First-principles data

Task: estimate the PBEsol result for Nb15Co [Cmmm] (+0.8% uniaxial strain along [010]).
Answer: average volume per atom 17.0 Å³ per atom

Q: What does rVV10 give for C26H16 [#2] (1.5 GPa) (remark: doubtful: the cell isn't fully relaxed; without LO-TO splitting)?
A: The highest phonon wavenumber at q = 0 (without LO–TO splitting) is 3127 cm^-1.

Q: What does PBEsol give for GaAlNSb [P3m1] (remark: doubtful)?
A: The ⟨vF⟩ is 8.985 10⁵ m/s.

Task: estimate the r²SCAN result for Cd5OTe4 [#119] (2 GPa).
Answer: hole effective mass mh* harmonically averaged over directions 0.670 m_e

In the lab, unstrained Al3Np (AuCu3 type, Pm-3m) shows an ordered moment of 1.2 μB (for Np, neutron diffraction or Mössbauer).
Task: estimate the HSE06 result for Al3Np [#221] (+4.5% [110] uniaxial strain, lateral dimensions fixed) (remark: not the ground state).
Answer: average DOS within approximately ±0.2 eV of the Fermi level 0.359 states/eV per atom, spin polarization near the Fermi level -14.34 %, maximum local spin moment 3.607 μB, strain energy -106.4 meV atom⁻¹ and σ (uniaxial, tension positive) 3.495 GPa

Q: What does LDA give for Ag3HfNaTe4 [#215]?
A: The hole effective mass mh* harmonically averaged over directions is 0.518 m_e.

Q: What does HSE06 give for AlTa4W5 [#123]?
A: The ΔEf is -0.03 eV per atom.

Q: What does PET-OMat-S (machine-learned potential) give for TiAg2Al [P4/mmm]?
A: The ΔEf is -0.04 eV per atom.

Task: estimate the PBEsol result for PuRu2Si2 [#69] (remark: not the ground state).
Answer: average volume per atom 16.2 Å³ per atom

Experiment gives C8H9BrN2O3 (P-1) a volume of 10.96 Å³/atom (298 K, diffraction).
Task: estimate the SevenNet-0+D3(BJ) (machine-learned potential) result for C8H9BrN2O3 [#2] (remark: doubtful: it relaxed to a cell whose proportions differ from the given one's by over 8%).
Answer: average volume per atom 10.6 Å³ per atom

Q: What does PBEsol+DMFT give for O8SbV3Zn2 [#166] (remark: not the ground state)?
A: The largest long-lived d-shell local moment in the paramagnetic state is 2.176 μB and the largest unscreened (instantaneous) d-shell local moment is 2.445 μB.

Task: estimate the PBEsol+DMFT result for Co8Ga [#139].
Answer: largest long-lived d-shell local moment in the paramagnetic state 0.814 μB, largest unscreened (instantaneous) d-shell local moment 1.615 μB and quasiparticle mass enhancement 2.312